Simulation summary

Task: estimate the PBE result for LuNiCd3 (Pm-3m).
Answer: lattice constant a 6.717 Å

Task: estimate the PBE result for Co4PtSi10 (C2/m).
Answer: mean distance from the Pt site to its 8 nearest neighbours 2.497 Å

Experimentally, unstrained Ge (4-layer polytype, P63/mmc) has a highest zone-centre phonon of 299 cm⁻¹ (powder, Raman).
Task: estimate the GFN1-xTB (tight binding) result for hexagonal-diamond Ge (P63/mmc) (-2.4% biaxial strain in the (0001) plane) (remark: without LO-TO splitting).
Answer: highest zone-center phonon 250 cm-1

Q: What does PBEsol give for PbHgTe2 (R-3m)?
A: The formation energy is -0.18 eV/atom.

In experiments on AlPO4 (phase not stated), the formation enthalpy is -1733.8 kJ/mol (single crystal, 298 K).
Q: What does SCAN give for low-cristobalite aluminium orthophosphate (C2221) (remark: doubtful: it includes the strain energy of another functional's geometry)?
A: The formation energy is -2.96 eV/atom.

Q: What does PBEsol give for ordered Ga0.5Al1.5O3 (R-3) (biaxial ε_∥ = -1%, (0001) plane)?
A: The strain normal to the (0001) plane is 0.504 %.

Task: estimate the PBE0 result for potassium metaniobate (Amm2).
Answer: calculated band gap 4.04 eV

Q: What does MACE-MPA-0 (machine-learned potential) give for Ge9Si5 (R3m) (biaxial ε_∥ = +0.8%, (0001) plane)?
A: The volume is 22.5 Å³/atom.

Q: What does PET-OMat-S (machine-learned potential) give for Cu2NF (P-4m2) (under 15 GPa pressure)?
A: The volume is 10.5 Å³/atom.

Q: What does r2SCAN+rVV10 give for TiNbSiGe (Pmm2) (biaxial ε_∥ = +2%, (001) plane)?
A: The density of states within about 0.2 eV of the Fermi level is 0.511 states/eV per atom.

Q: What does PBE+U give for Y2FeAlO6 (Fm-3m) (under 10 GPa pressure)?
A: The largest spin moment on one atom is 4.325 μB.

Q: What does PBE give for CoPtPdNi (P4mm)?
A: The volume is 13.4 Å³/atom.